Compound, Symmetry, System, Functional, V/N [Å³ per atom], measured
cubic Mo-Cu-Al compound Mo₆CuAl, Pm3̄, -, r2SCAN+SOC, 14.9, -
Hg2Te2SeS3, Cm, -, rVV10, 26.7, -
monoclinic WTiSiGe₃, C2, -, PBEsol, 14.8, -
InAl7N5P3, Pm, -, HSEsol, 14.0, -
In2SeBr4, I4/mmm, -, MACE-MPA-0 (machine-learned potential), 37.0, -
Ba2Bi2O5, P21/c, -, PBEsol, 18.4, -
MgCd5S6, R3, -, SevenNet-l3i5+D3(BJ) (machine-learned potential), 24.7, -
YHfCu2, P4/mmm, -, SevenNet-0 (machine-learned potential), 18.8, -
triclinic HfSnPtSeS₅, P1, -, BEEF-vdW, 24.8, -
rhombohedral Sc₂GeSe, R3̄m, -, AM05, 20.1, -
tetragonal Ca-Ag-Al compound Ca₂AgAl₇, P4mm, -, SG4, 20.3, -
trigonal Sn₆STe₅, P3̄m1, -3% (101̄0) biaxial strain, r2SCAN+SOC, 29.9, -
Li2TlI3, P-4m2, at 1 GPa, vdW-DF3-opt1, 31.4, -
tilasite (CaMgAsO₄F), -, -, PBEsol, 12.1, volume = 12.11 Å³/atom (diffraction)
hexagonal-diamond Ge, -, uniaxial [11̄00] strain of -1.5%, GFN1-xTB (tight binding), 24.2, "unstrained Ge (Fd-3m): volume = 22.63 Å³/atom (298 K, diffraction)"
C40 CrSi₂, -, at p = 10 GPa, LAK, 11.2, CrSi2 (P6422) at ambient pressure: volume = 12.02 Å³/atom (diffraction)